How well do first-principles methods describe double perovskite Ba2CdWO6?

### Highest zone-center phonon (calculated without LO-TO splitting)
| source | value | notes |
|---|---|---|
| HSEsol | 881.8 cm⁻¹ | calculated |
| BEEF-vdW | 800.6 cm⁻¹ | calculated |
| PBEsol+D3(BJ) | 854.1 cm⁻¹ | calculated |
| HSE06 | 860.8 cm⁻¹ | calculated |
| PET-OMat-S (machine-learned potential) | 804.1 cm⁻¹ | calculated |
| LDA+U | 865.3 cm⁻¹ | calculated |
| r²SCAN | 842 cm⁻¹ | calculated |
| MACE-MPA-0 (machine-learned potential) | 805.3 cm⁻¹ | calculated |
| PBEsol | 839.3 cm⁻¹ | calculated |
| measured | 845 cm⁻¹ | powder, Raman |